Computed values

| Crystal | Space group | Case | Method | Remark | Result | experiment |
|---|---|---|---|---|---|---|
| tungsten palladium nickel silicide WPd₂NiSi₂ | P3m1 | - | r2SCAN | - | average DOS within approximately ±0.2 eV of the Fermi level 0.587 states/eV per atom | - |
| scandium silicide Sc₅Si₃ | P6₃/mcm | - | PET-OMat-S (machine-learned potential) | - | formation energy from the elements -0.77 eV per atom | formation enthalpy = -719.1 kJ/mol (solute-solvent drop calorimetry at 1473 K) |
| yttrium indium nitride YInN₂ | P4/mmm | +2% biaxial strain in the (001) plane | r2SCAN | - | density of states at the Fermi level 0.009 states/eV per atom; energy relative to the unstrained structure 9.939 meV atom⁻¹; mean in-plane normal stress in the tension-positive convention 5.757 GPa | - |
| BaGeF4 | P4/nmm | - | rev-vdW-DF2 | - | formation energy from the elements -3.10 eV per atom | - |
| SiGe | Pmm2 | +1.5% biaxial strain in the (001) plane | LDA | - | longest Ge–neighbour distance in the first coordination sphere 2.443 Å; perpendicular strain ε⊥ along the (001) normal -1.236 % | - |
| Mg-Cd compound Mg₂Cd | Cmcm | +1.6% uniaxial strain along [010] | PBE | - | cell volume per atom 22.0 Å³ per atom | - |
| SnSi9 | I-4m2 | - | HSEsol | - | calculated lowest direct bandgap 0.775 eV | - |
| RuB2 | Pmmn | -2.4% uniaxial strain along [100], other dimensions held | PET-MAD-S 1.6 (machine-learned potential) | - | lowest zone-centre optic mode frequency (negative when imaginary) 139.5 cm^-1 | - |
| Ag5NiSn2 | Pmm2 | at 9 GPa | LDA | - | calculated Eg 0.00 eV | - |
| Cd₂SSe | P3m1 | +0.5% uniaxial strain along [0001] | r²SCAN+D4 | - | cell volume per atom 26.9 Å³ per atom | - |
| Mo-Ag compound MoAg | Cmmm | - | PW91 | doubtful: it relaxed to a cell whose proportions differ from the given one's by over 8% | cell volume per atom 16.5 Å³ per atom | - |
| Mg2Cd4S3Se3 | P3m1 | at 4 GPa | WC | - | CBM effective mass 0.14 m₀ | - |
| orthorhombic tritantalum pentanitride | - | -1% biaxial strain in the (001) plane | PBEsol | - | longest N–neighbour distance in the first coordination sphere 2.233 Å; perpendicular strain ε⊥ along the (001) normal 0.806 % | - |
| Sc2InN3 | P-3m1 | at 1.5 GPa | MS2 | - | CBM effective mass 0.52 m₀ | - |
| In3GaP4 | P-43m | - | SevenNet-0 (machine-learned potential) | - | lowest zone-centre optic mode frequency (negative when imaginary) 71.82 cm^-1 | - |
| indium gallium oxide InGaO₃ | R3c | - | r2SCAN | - | lowest zone-centre optic mode frequency (negative when imaginary) 139.1 cm^-1 | - |
| lanthanum iron scandium oxide La₂FeScO₆ | P4/mmm | at 20 GPa | PBEsol | doubtful | max. atomic spin moment ms 1.982 μ_B | - |
| Rh2O3(II)-type diindium trioxide | - | - | PBE | - | longest In–neighbour distance in the first coordination sphere 2.328 Å | - |
| Cs₂CdSnBr₅Cl | Amm2 | - | PBE | - | harmonic mean of the directional hole effective masses 0.223 m₀ | - |
| barium metatitanate | Amm2 | +0.75% biaxial strain in the (010) plane | PET-OMat-S+D3(BJ) (machine-learned potential) | - | cell volume per atom 13.3 Å³ per atom | unstrained BaTiO3 (Amm2): volume = 12.87 Å³/atom (diffraction) |
| Mg₂STe | R3m | - | AM05 | - | cell volume per atom 27.9 Å³ per atom | - |
| W4SeS7 | Cm | -3% biaxial strain in the (100) plane, other dimensions held | GFN1-xTB (tight binding) | doubtful: it relaxed to a cell whose proportions differ from the given one's by over 8% | harmonic mean of the directional hole effective masses 1.019 m₀; energy relative to the unstrained structure 24.83 meV atom⁻¹; mean in-plane normal stress in the tension-positive convention -8.169 GPa | - |
| neodymium palladium oxide Nd₂PdO₄ | I4/mmm | - | r²SCAN+rVV10 | doubtful: it includes the strain energy of another functional's geometry | formation energy from the elements -2.27 eV per atom | - |
| Co-Fe compound CoFe | R3̄m | +1.5% uniaxial strain along [0001] | PBEsol | - | mean lateral strain ε_lat -0.447 % | - |
| tungsten triselenide | Pm3̄m | - | PBEsol | - | C44 15.27 GPa; Hill-averaged Poisson ratio 0.333; longitudinal sound velocity vl (polycrystalline) 4.600 km s⁻¹; transverse sound velocity vt of the polycrystalline aggregate 2.301 km s⁻¹; θD^el 249.7 K | - |
| TaNi3 | Pmmn | -3.6% uniaxial strain along [010] | EAM (force field) | - | energy relative to the unstrained structure 15.81 meV atom⁻¹; axial stress under uniaxial loading (tensile positive) -12.29 GPa | - |
| yttrium ruthenium vanadium oxide YRu₂VO₇ | C2/c | - | PBE+U | - | max. atomic spin moment ms 1.940 μ_B | - |
| HfWO5 | I4mm | - | r2SCAN | doubtful | harmonic mean of the directional hole effective masses 1.615 m₀ | - |
| W₂Mo₂S₇Se | Pm | -0.5% biaxial strain in the (001) plane | PBE+D3(BJ) | - | cell volume per atom 17.5 Å³ per atom | - |
| scandium aluminum nitride ScAl₅N₆ | C2/m | - | PBEsol | - | incompressibility 249 GPa | - |
| barium strontium hafnium oxide BaSr₂Hf₃O₉ | Cmmm | - | PBE | doubtful | harmonic mean of the directional hole effective masses 1.250 m₀ | - |
| Cs₂CdSeSO₆ | R3m | at 4.5 GPa | r2SCAN | - | cell volume per atom 16.8 Å³ per atom | - |